First-principles data

With DFT-PBEsol, we obtain for a neutral Zr vacancy (VZr) (6-fold site) in trizirconium tetranitride (Zr3N4) in R-3m, #166 (28-atom cell) a largest spin moment on one atom of 0.000 μB. With DFT-r2SCAN, we obtain for the (110) surface plane of Br4Cl2ReTl2 in C2/m, #12 (11.5 Å film) (remark: not the ground state) a largest spin moment on one atom of 2.030 μB. With PBEsol+SOC, we obtain for the (001) surface plane of GdLiO2 in Pnma, #62 (7.9 Å film) a largest spin moment on one atom of 6.738 μB and a largest orbital moment on one atom, in size of 0.025 μB. With HSEsol, we obtain for a (100) film of EuZnSbF (about 8 Å thick, with Bi for the outermost Sb) a largest spin moment on one atom of 6.738 μB. With DFT-PBEsol, we obtain for a neutral Ba vacancy (VBa) in Ba4P2S in I4_1/amd, #141 (28-atom cell) (remark: doubtful: differences from other cells or methods may come from unequal k-meshes, smearings or other settings) a largest spin moment on one atom of 0.427 μB. With DFT-PBEsol, we obtain for γ-manganese(IV) oxide in C2/m, #12 (remark: not the ground state) a largest spin moment on one atom of 2.538 μB. In experiments on MnO2 (P42/mnm), the ordered moment is 2.34 μB (for Mn). Calculations on the (10-10) surface plane of LiSe2Tb in R-3m, #166 (4.7 Å film) with DFT-PBEsol yield a largest spin moment on one atom of 5.913 μB. With DFT-PBEsol, we obtain for a neutral Sn vacancy in Mg2SnGeN4 in Pc (32-atom cell) (remark: doubtful) a largest spin moment on one atom of 0.542 μB. With rVV10, we obtain for a nanosheet of MnO4Pd in C2/m, #12 (2 layers) (remark: not the ground state) a largest spin moment on one atom of 2.589 μB. With DFT-HSE06, we obtain for Nb substituting for Si in β-Si3N4 in P63/m (16.7% Nb) (remark: doubtful: differences from other cells or methods may come from unequal k-meshes, smearings or other settings) a largest spin moment on one atom of 0.214 μB. Calculations on neutral antisite Rh on the Mn sublattice (RhMn) in MnRh2Zr in P4/mmm, #123 (32-atom cell) with DFT-PBEsol (remark: not the ground state; doubtful: the result may have an error that comes from the set-up or the analysis) yield a largest spin moment on one atom of 3.817 μB. With DFT-r2SCAN, we obtain for the (010) surface of TlNi3O6 in C2/m (8.4 Å film) a largest spin moment on one atom of 0.808 μB. Calculations on Ba3Fe3NbO14Si2 in P321, #150 with DFT-r2SCAN (remark: not the ground state) yield a largest spin moment on one atom of 3.867 μB. Experiment gives it an ordered moment of 4.04 μB (for Fe, 1.5 K, neutron powder diffraction). With DFT-HSE06, we obtain for a neutral N vacancy (Vac_N) (site 1 of 2) in N3Sr3V in Cmcm, #63 (28-atom cell) (remark: doubtful: differences from other cells or methods may come from unequal k-meshes, smearings or other settings) a largest spin moment on one atom of 1.059 μB. Calculations on Cd4FeOSe3Te in P1, #1 with SCAN+rVV10 yield a largest spin moment on one atom of 3.417 μB. Calculations on a neutral N vacancy (VN) in C2I3N2Rb in Pmmn, #59 (32-atom cell) with DFT-r2SCAN (remark: doubtful: differences from other cells or methods may come from unequal k-meshes, smearings or other settings) yield a largest spin moment on one atom of 0.619 μB. With BLYP, we obtain for the (111) surface plane of Br6Cs2Mn in Fm-3m, #225 (12.2 Å film) a largest spin moment on one atom of 3.058 μB. Calculations on the (001) surface plane of NbO4V in I4_1/a, #88 (5.1 Å film) with DFT-r2SCAN yield a largest spin moment on one atom of 1.514 μB. Calculations on a neutral Ga vacancy (VGa) (site 2 of 4) in Ce2Ga10Ni in I4/mmm, #139 (26-atom cell) with DFT-r2SCAN yield a largest spin moment on one atom of 0.744 μB. Calculations on the (11-20) surface plane of CuF6Ni in R-3, #148 (4.9 Å film) with DFT-r2SCAN yield a largest spin moment on one atom of 2.032 μB. With DFT-PBEsol, we obtain for the (110) surface plane of Gd2OS2 in P2_1/c, #14 (10.6 Å film) a largest spin moment on one atom of 6.853 μB. Calculations on Ba5O14V5 in P-3m1, #164 with DFT-r2SCAN yield a largest spin moment on one atom of 1.769 μB. With DFT-PBEsol, we obtain for a Pb-for-Y substitution (PbY) (site 2 of 2) in Gd3O6Y in R-3, #148 (1 in 4) a largest spin moment on one atom of 6.844 μB. Calculations on the (11-20) surface plane of N2SbU2 in P-3m1, #164 (5.7 Å film) with DFT-HSE06 yield a largest spin moment on one atom of 1.468 μB.